| crystal | symmetry | case | method | remark | result | lab value |
|---|---|---|---|---|---|---|
| trigonal MgHfN2 | P3m1 | - | r2SCAN | - | net moment 0.00 μB per atom | - |
| Lu4C3 | I-43d | - | HSE06 | - | calculated band gap 1.15 eV | - |
| cubic CoPt3 | Pm-3m | double counting: fixed, bands: r2scan, kelvin: 600 | r²SCAN+DMFT at 600 K with a fixed double counting | with mostly assumed scattering | paramagnet's electronic thermal conductivity at 600 K by DMFT 50.9 W/(m K) | - |
| orthorhombic Na2BeSe2 | Ibam | bands: hse06, direction: fastest, kelvin: 300, field: 100, length: 50 | ensemble Monte Carlo (on r²SCAN's valleys corrected by HSE06) | - | maximum drift velocity of electrons 1.27 10⁷ cm/s; field at which electrons reach 90% of their maximum velocity 94 kV/cm; fall of the electrons' velocity between the field of its maximum and twice that field 14 %; drift velocity of electrons at 100 kV/cm 1.18 10⁷ cm/s; mean energy of electrons at 100 kV/cm 0.113 eV; mean velocity of electrons over their first 50 nm at 100 kV/cm 1.13 10⁷ cm/s | - |
| orthorhombic silver indium selenide (AgInSe2) | Pmc21 | - | r2SCAN | - | electronic permittivity by r2SCAN 8.23 | AgInSe2 (chalcopyrite, I-42d): electronic permittivity 7.2 |
| CuZnFe2S4 | I-42m | double counting: fixed, bands: r2scan, kelvin: 600 | r²SCAN+DMFT at 600 K with a fixed double counting | - | resistivity's change with a tenth of the assumed scattering rate 6 %; paramagnet's power factor at 600 K by DMFT 0.0 μW/(cm K²); paramagnet's electronic thermal conductivity at 600 K by DMFT 3.8 W/(m K) | - |
| tetragonal Hf6Os5Hg | P4/mmm | - | PBEsol | - | energy of formation -0.56 eV per atom | - |
| monoclinic MgIn3SnP5 | P21 | - | HSE06 | - | calculated least direct gap 1.76 eV | - |
| SbTeI | Pnma | - | optB86b-vdW | - | energy of formation -0.23 eV per atom | SbTeI (C2/m): formation enthalpy -55.9 kJ/mol (at 298 K, by electromotive force measurements) |
| cubic MgBe3Te4 | P-43m | temperature: 300, mass of: Mg, mass: 9.0 | Boltzmann equation in r²SCAN+rVV10, with Mg's mass set to 9 | - | mean lattice thermal conductivity at 300 K by the Boltzmann equation in r2SCAN, with one element's mass changed 18.43 W/(m K); lattice thermal conductivity in its best direction at 300 K by the Boltzmann equation in r2SCAN, with one element's mass changed 18.43 W/(m K); lattice thermal conductivity in its worst direction at 300 K by the Boltzmann equation in r2SCAN, with one element's mass changed 18.43 W/(m K); ratio of the best direction's lattice thermal conductivity to the worst's at 300 K by the Boltzmann equation in r2SCAN, with one element's mass changed 1.00; mean lattice thermal conductivity with one isotope of each element at 300 K by the Boltzmann equation in r2SCAN, with one element's mass changed 21.00 W/(m K); mean width of the phonons, as a share of their frequency, at 300 K by the Boltzmann equation in r2SCAN, with one element's mass changed 0.69 % | - |
| hexagonal magnesium telluride (MgTe) | P63/mmc | temperature: 300 | Boltzmann equation in PET-MAD, on a structure that the potential relaxed and DFT didn't | - | mean lattice thermal conductivity at 300 K by the Boltzmann equation in a learned potential 3.47 W/(m K); lattice thermal conductivity in its best direction at 300 K by the Boltzmann equation in a learned potential 4.24 W/(m K); lattice thermal conductivity in its worst direction at 300 K by the Boltzmann equation in a learned potential 3.09 W/(m K); ratio of the best direction's lattice thermal conductivity to the worst's at 300 K by the Boltzmann equation in a learned potential 1.38; mean lattice thermal conductivity with one isotope of each element at 300 K by the Boltzmann equation in a learned potential 3.53 W/(m K); mean width of the phonons, as a share of their frequency, at 300 K by the Boltzmann equation in a learned potential 4.05 % | - |
| monoclinic CdSb2Se2S2 | C2/m | - | r²SCAN+D4 | - | bulk modulus 26 GPa | - |
| hexagonal MgHfH4 | P63mc | - | r2SCAN | - | density 6.70 g/cm³; energy above competing phases 17 meV/atom; cohesive energy 3.33 eV/atom; states at Fermi level 0.11 per eV per atom | - |
| cubic Ba4HfBi4 | P-43n | - | HSE06 | - | calculated least direct gap 1.43 eV | - |
| rhombohedral Si2As | R-3m | - | r²SCAN+rVV10 | - | energy of formation -0.05 eV per atom | - |
| GaSnSbO6 | P42nm | - | r2SCAN | - | net moment 0.00 μB per atom | - |
| orthorhombic Rb2AgAu2 | Immm | - | r²SCAN+rVV10 | - | width of the hyperbolic range of photon energy 0.89 eV; chroma C* 6; lightness L* 68; redness a* 6; yellowness b* -1; least plasma energy over polarisations 2.35 eV | - |
| rhombohedral Ti3Ta3N7 | R3 | - | r2SCAN | - | mean ε2 of the transitions between bands from 800 to 2500 nm 58.0; mean absorption of a small sphere in water from 700 to 1350 nm 3.0 μm² per μm³; mean absorption of a small sphere in water from 400 to 700 nm 31.7 μm² per μm³ | - |
| trigonal In2GaAlSiTe4 | P-3m1 | - | Boltzmann equation in r²SCAN+rVV10 | - | share of the lattice thermal conductivity that is tunnelling between modes at 300 K by the Boltzmann equation in r2SCAN 1.00 %; ratio of the best direction's lattice thermal conductivity to the worst's at 300 K by the Boltzmann equation in r2SCAN 25.65; lattice thermal conductivity in its worst direction at 300 K by the Boltzmann equation in r2SCAN 0.39 W/(m K); mean width of the phonons, as a share of their frequency, at 300 K by the Boltzmann equation in r2SCAN 0.80 %; mean lattice thermal conductivity at 300 K by the Boltzmann equation in r2SCAN 6.81 W/(m K) | - |
| Cs2RbGaOS2 | P21/c | (11-1) surface | r2SCAN | - | surface energy 0.25 J/m² | - |
| FePtSb5As | C2/m | - | r2SCAN | - | net moment 0.00 μB per atom | - |
| Cs6TlMnO6 | P21/m | (111) surface | r2SCAN | - | surface energy 0.17 J/m² | - |
| cubic SrLa3Te4 | Pm-3m | - | r2SCAN | - | bulk modulus 52 GPa | - |
| LiMgCuGa | F-43m | - | r2SCAN | - | volume 14.3 Å³ per atom | - |